DFT results

crystal	symmetry	method	volume [Å³ per atom]	experimental value
CsKUSe$_4$	Cmcm	r2SCAN+rVV10	36	-
Sc$_4$Rh$_2$PdAu	R$\bar{3}$m	r2SCAN meta-GGA	18	-
HfSnS4	C2/m	r2SCAN+rVV10	23	-
CsMnTe2	C2/m	r2SCAN+rVV10	34	-
Sc$_2$MgRh$_5$B$_2$	P4/mbm	r2SCAN meta-GGA	13	-
BaPd9Ge2	I41/amd	r2SCAN meta-GGA	17	-
Y$_4$AgSeS$_2$	P2/m	r2SCAN meta-GGA	23	-
LaYZn2Ga2	P3m1	r2SCAN meta-GGA	22	-
Nb$_6$Mo$_5$Mn	Immm	r2SCAN meta-GGA	17	-
NiRh$_3$Ga$_4$	Fmmm	r2SCAN meta-GGA	13	-
Hf$_2$NbZn	P4/mmm	r2SCAN meta-GGA	19	-
SrIrTeO$_6$	P$\bar{3}$1c	r2SCAN meta-GGA	14	-
RbNpS$_2$	R$\bar{3}$m	r2SCAN+rVV10	29	-
Zn$_3$Ga$_2$Al$_3$	Immm	r2SCAN meta-GGA	16	-
InTi$_5$Se$_8$	C2/m	r2SCAN meta-GGA	22	-
Sc$_8$PtZn$_2$	C2/m	r2SCAN meta-GGA	21	-
Mg$_3$NiSi$_3$	C2/m	r2SCAN meta-GGA	17	-
La$_2$YAg$_2$Al$_7$	R$\bar{3}$m	r2SCAN meta-GGA	21	-
Ag$_3$Zn$_6$Ga$_2$	C2/m	r2SCAN meta-GGA	16	-
KLi2LaBr6	R3	r2SCAN+rVV10	29	-
K$_2$LiInAs$_2$	Cmce	r2SCAN+rVV10	26	volume = 26.55 Å³/atom (diffraction)
Rb$_2$SrOs$_2$O$_7$	I4/mmm	r2SCAN meta-GGA	14	-
Y$_2$RuAgC	P4/mmm	r2SCAN meta-GGA	19	-
CuTiVS4	Pmma	r2SCAN meta-GGA	18	-
Rb$_4$Cd$_2$PbGe	Amm2	r2SCAN meta-GGA	40	-
YNi$_8$In$_3$	R3m	r2SCAN meta-GGA	14	-
RaLaCuO$_2$(BO$_3$)	P4bm	r2SCAN meta-GGA	13	-
CoTi$_5$Se$_{10}$	P$\bar{1}$	r2SCAN meta-GGA	21	-
ZnTeO$_4$	Pbcn	r2SCAN meta-GGA	11	-
CsTl$_2$SF	P2$_1$/m	r2SCAN+rVV10	30	-
LaMg$_6$In$_4$	P$\bar{6}$m2	r2SCAN meta-GGA	25	-
Rb2UBr6	#14	r2SCAN+U	39	-